First-principles data

Hf2SrBaO6 (R3) was studied in DD-r2SCANH, where its calculated smallest direct gap equals 7.336 eV.
Mo2CaO4 (I4_1/amd) was studied in r2SCAN0, where its calculated smallest direct gap equals 3.767 eV and its largest spin moment on one atom equals 1.872 μB.
rhombohedral potassium niobium oxide (+1.5% uniaxial strain along [1-100], other dimensions held) was studied in PBEsol, where its calculated smallest direct gap equals 3.114 eV.
Within LDA, CdCa2O3 (Immm) is found to have a calculated smallest direct gap of 2.476 eV.
Within r2SCANh, GaAl2N3 (I4/mmm) (at 20 GPa) is found to have a calculated smallest direct gap of 5.746 eV. In the lab, GaAl2N3 (alloy, P63mc) shows a band gap of 4.87 eV (film, optical transmittance and reflectance).
Within r2SCAN, PtSr3O4 (I4/mmm) (on the lattice of Ba3PtO4) is found to have a calculated smallest direct gap of 2.432 eV.
Within HISS+SOC, Ga5As4Sb (R3m) is found to have a calculated smallest direct gap of 0.617 eV and a hole mass (harmonic mean over directions) of 0.162 m_e.
Ba5Se4Te (I4/m) (on the lattice of Sr5Se4Te) was studied in HSE06, where its calculated smallest direct gap equals 2.255 eV.
columbite-type stannic oxide was studied in LAK, where its calculated smallest direct gap equals 2.518 eV. In the lab, SnO2 (Pbcn) shows a band gap of 3.74 eV (film, optical transmission).
Mg3ZnSe4 (Amm2) was studied in DD-r2SCANH, where its calculated smallest direct gap equals 4.035 eV.
Within TM, Zn2CdS3 (P6_3mc) is found to have a calculated smallest direct gap of 1.651 eV.
Se2I (C2/m) was studied in HSE06+D3(BJ), where its calculated smallest direct gap equals 1.511 eV.
Within HSE06, BSbO4 (F-43m) is found to have a calculated smallest direct gap of 4.250 eV.
Ga2SeS (R3m) (+0.5% uniaxial strain along [1-100]) was studied in HSE06+D3(BJ), where its calculated smallest direct gap equals 2.018 eV, its energy relative to the unstrained cell equals 0.183 meV/atom and its uniaxial stress, positive in tension equals 0.527 GPa.
Within HISS+SOC, Rb2InAsI6 (R3) (at 1 GPa) (remark: doubtful: the k-points may have missed a band edge, or a crossing of bands) is found to have a calculated smallest direct gap of 0.294 eV.
CdZnMg2Se4 (I-4) was studied in PBEsol+D3(BJ), where its calculated smallest direct gap equals 1.620 eV.